PBE predicts that a two-dimensional (2D) nanosheet of V₂Ta₂Se₃STe₄ (constrained to the Ta₂Nb₂Se₃STe₄ lattice) has a calculated electronic band gap of 0.00 eV.

PBEsol predicts that awaruite (FeNi₃) has a magnetic moment of 1.19 μB/atom. Experimentally, it has a saturation moment per atom of 1.2 μB (Cu3Au type, 0 K, ordered state).

MACE-MPA-0 (machine-learned potential) predicts that NaSb (P4/mmm) (constrained to the NaPb lattice) has an elastic modulus C44 of 7.25 GPa, a Poisson's ratio (Hill) of 0.265, a longitudinal sound velocity vl (polycrystalline) of 2.993 km s⁻¹, a polycrystalline transverse sound velocity of 1.691 km s⁻¹ and a Debye temperature from elastic constants of 181.9 K.

optB88-vdW gives NiMnSe₂ (R3̄m) (remark: doubtful) a density of states N(E) averaged over approximately EF ± 0.2 eV of 0.300 states/eV per atom, a mean Fermi velocity ⟨vF⟩ of 4.164 10⁵ m/s, a spin polarisation near the Fermi level of 57.70 % and a maximum atom-resolved spin moment of 3.858 Bohr magnetons.

r2SCAN predicts that MnAg₄SeO₆ (C2/c) has a maximum atom-resolved spin moment of 3.680 Bohr magnetons.

LDA (VWN) predicts that TaNb2N3 (Immm) has a density of states N(E) averaged over approximately EF ± 0.2 eV of 0.466 states/eV per atom.

PET-OMat-S (machine-learned potential) gives CdZr (P4/nmm) a mean atomic volume of 22.2 A^3/atom.

r2SCAN gives GeCuTe₂ (P4/mmm) (remark: doubtful) a density of states N(E) averaged over approximately EF ± 0.2 eV of 0.547 states/eV per atom and a mean Fermi velocity ⟨vF⟩ of 5.529 10⁵ m/s.

PBEsol predicts that VCuKN₂ (P4̄m2) (-1% strain applied along the [110] axis) has a strain averaged over the two transverse directions of 0.115 %.

PET-OMat-S (machine-learned potential) gives D022 Ni₃V (I4/mmm) a mean atomic volume of 11.2 A^3/atom. When Ni3V (I4/mmm) is measured, the volume is 11.14 Å³/atom (diffraction).

PBE+U gives Ni₃CaRb₄F₁₂ (R3̄m) a magnetic moment of 0.30 μB/atom.

PBE gives Al₃InAs₄ (Amm2) a mean atomic volume of 24.9 A^3/atom.

PET-OMat-S (machine-learned potential) predicts that Nb₃P (I4̄2m) has a Voigt–Reuss–Hill shear modulus of 68.34 GPa, a VRH Young's modulus of 183.2 GPa, an elastic modulus C11 of 249.1 GPa, an elastic modulus C12 of 172.4 GPa, an elastic modulus C13 of 142.7 GPa and an elastic modulus C33 of 311.7 GPa.

LDA gives RbCl (P63/mmc) a calculated minimum vertical band gap of 4.428 eV. In experiments on RbCl (NaCl type, Fm-3m), the band gap is 8.2 eV.

SevenNet-l3i5 (machine-learned potential) gives IrSi (P213) a mean atomic volume of 13.5 A^3/atom. When IrSi (Pnma) is measured, the volume is 13.99 Å³/atom (diffraction).

PBEsol gives SrS₂ (I4/mcm) a min. optical phonon freq. at Γ (imag. as negative) of 51.11 cm⁻¹, a direction-averaged optical dielectric constant of 5.776 and a polarization-averaged long-wavelength refractive index of 2.403.